Computed values

PET-OMAD-S (machine-learned potential) run on potassium trisulfide [Cmc2_1, orthorhombic], -3% biaxial strain parallel to (001) finished: atomic volume = 25.3 Å³/atom; vs measured: unstrained K2S3 (Cmc21): volume = 27.08 Å³/atom (diffraction)